{"compound": "SrRh2S6", "space_group": "P-31m", "method": "WC", "formation enthalpy [eV atom⁻¹]": -0.67}
{"compound": "C₂₆H₁₀F₂N₄S₂", "space_group": "P1̄, triclinic", "system": "at 3 GPa", "method": "HSE06+D3", "calculated minimum direct band gap [eV]": 0.971}
{"compound": "ordered Hg₀.₂₅Zn₀.₇₅S₀.₅Te₀.₅", "space_group": "R3m, rhombohedral", "method": "DFT (PBEsol)", "mean atomic volume [Å3/atom]": 24.8}
{"compound": "beta-brass (CuZn)", "space_group": "Pm-3m", "method": "DFT (PBEsol)", "remark": "without LO-TO splitting", "top zone-centre optical mode [cm-1]": 210}
{"compound": "NbPt₂S₄Se₂", "space_group": "C2/m, monoclinic", "system": "at 3 GPa", "method": "rev-vdW-DF2", "mean atomic volume [Å3/atom]": 19.0}
{"compound": "Ni2AgCu5", "space_group": "C2/m", "system": "-2% biaxial strain in the (010) plane", "method": "DFT (PBEsol)", "cell length a [Å]": 16.37, "lattice parameter b [Å]": 2.621, "cell length c [Å]": 4.313, "density ρ [g/cm³]": 9.774, "average nearest-neighbor distance ⟨d_NN⟩ [Å]": 2.455, "distance from copper to the closest atom in its first coordination shell [Å]": 2.424}
{"compound": "Ca4MgTe5", "space_group": "R-3m", "system": "at 1.5 GPa", "method": "DFT (PBEsol)", "mean atomic volume [Å3/atom]": 29.1}
{"compound": "ZrCuGe", "space_group": "I4/mmm", "method": "DFT (r2SCAN)", "formation enthalpy [eV atom⁻¹]": -0.65}
{"compound": "C6H8O4", "space_group": "P-1", "method": "MN12-SX", "calculated minimum direct band gap [eV]": 4.870}
{"compound": "YSc2GaN4", "space_group": "Cm", "method": "DFT (r2SCAN)", "mean atomic volume [Å3/atom]": 11.9}
{"compound": "Sn₂Si₄C₃Ge₃", "space_group": "Pmm2, orthorhombic", "system": "+2% biaxial strain in the (010) plane, other dimensions held", "method": "hybrid DFT (HSE06)", "calculated band-gap energy [eV]": 0.47}
{"compound": "Sr₂CuNi₃P₄ (strontium copper nickel phosphide)", "space_group": "P4̄m2, tetragonal", "method": "DFT (r2SCAN)", "cell length a [Å]": 4.084, "cell length c [Å]": 9.430, "density ρ [g/cm³]": 5.688, "average nearest-neighbor distance ⟨d_NN⟩ [Å]": 2.494}
{"compound": "MgCd₅SeTe₅", "space_group": "P3m1, trigonal", "method": "PET-OMat-S (machine-learned potential)", "bulk modulus B_0 [GPa]": 36}
{"compound": "Ba₂SrMgS₄ (barium strontium magnesium sulfide)", "space_group": "P2/m, monoclinic", "method": "DFT (r2SCAN)", "density ρ [g/cm³]": 3.868, "average nearest-neighbor distance ⟨d_NN⟩ [Å]": 2.930, "cell length a [Å]": 7.381, "lattice parameter b [Å]": 4.276, "cell length c [Å]": 7.422, "interaxial angle β in the conventional cell [°]": 109.3}
{"compound": "Co₃AgCu₂Au₂ intermetallic", "space_group": "R3m, rhombohedral", "method": "WC", "calculated band-gap energy [eV]": 0.00}
{"compound": "NbSnPtS₆ (niobium tin platinum sulfide)", "space_group": "R3, rhombohedral", "method": "r²SCAN+rVV10", "formation enthalpy [eV atom⁻¹]": -0.69}
{"compound": "Cr₃Ru intermetallic", "space_group": "Pm3̄n, cubic", "system": "on the lattice of Cr3Co", "method": "DFT (r2SCAN)", "bulk modulus B_0 [GPa]": 397}
{"compound": "RhSi₄O₁₀", "space_group": "P4/ncc, tetragonal", "method": "r²SCAN+rVV10", "net spin moment [μB per atom]": 0.20}
{"compound": "HfPt₂Se₄Te₂", "space_group": "Cm, monoclinic", "system": "-2% biaxial strain in the (001) plane", "method": "rev-vdW-DF2", "mean atomic volume [Å3/atom]": 24.0}
{"compound": "PtSe2", "space_group": "Pnnm", "method": "optB88-vdW", "average DOS within approximately ±0.2 eV of the Fermi level [states/eV per atom]": 0.597}
{"compound": "Pd₆FeAl₂ intermetallic", "space_group": "Fmmm, orthorhombic", "method": "DFT-LDA", "average DOS within approximately ±0.2 eV of the Fermi level [states/eV per atom]": 0.749, "spin polarisation of the electronic states near the Fermi level [%]": -55.78, "largest local magnetic moment (spin contribution) [Bohr magnetons]": 3.048}
{"compound": "BaCu3O4", "space_group": "Cmmm", "method": "DFT-LDA", "average DOS within approximately ±0.2 eV of the Fermi level [states/eV per atom]": 0.406}
{"compound": "PbSe", "space_group": "Pm-3m", "system": "at 6 GPa", "measured": "PbSe (Fm-3m) at ambient pressure: volume = 28.67 Å³/atom (298 K, diffraction)", "method": "DFT-LDA", "mean atomic volume [Å3/atom]": 22.7}
{"compound": "NpCuSbO", "space_group": "P4/nmm, tetragonal", "method": "PBEsol+SOC", "net spin moment [μB per atom]": 0.72}